Calculated properties

In the lab, MnO2 (P42/mnm) shows a band gap of 0.26 eV (powder). With PBE+U, we obtain for R-MnO$_2$ (remark: not the ground state) a computed band gap of 1.43 eV. Calculations on the (100) face of GaIn$_2$P$_3$ in I$\bar{4}$m2, tetragonal (film thickness 6.1 Å) with HSE06@PBE yield a computed band gap of 1.18 eV. With revPBE, we obtain for ordered LiTa$_{0.5}$Nb$_{0.5}$O$_3$ in C2, monoclinic a computed band gap of 3.87 eV. With PBE+D3(BJ), we obtain for LuGaO$_3$ in R3, rhombohedral a computed band gap of 3.35 eV. With RPBE, we obtain for the (100) face of CdKSb in P4/nmm, tetragonal (film thickness 7.2 Å) a computed band gap of 0.35 eV. Calculations on Cu$_4$SO in P$\bar{4}$3m, cubic with GW (G0W0@PBE) yield a computed band gap of 1.30 eV. Calculations on SbBr3 in C2/m with HSE06@PBE yield a computed band gap of 2.87 eV. With DFT-LDA, we obtain for the (110) face of Ni$_2$CoFe in Pmmm, orthorhombic (film thickness 4.0 Å) a computed band gap of 0.00 eV.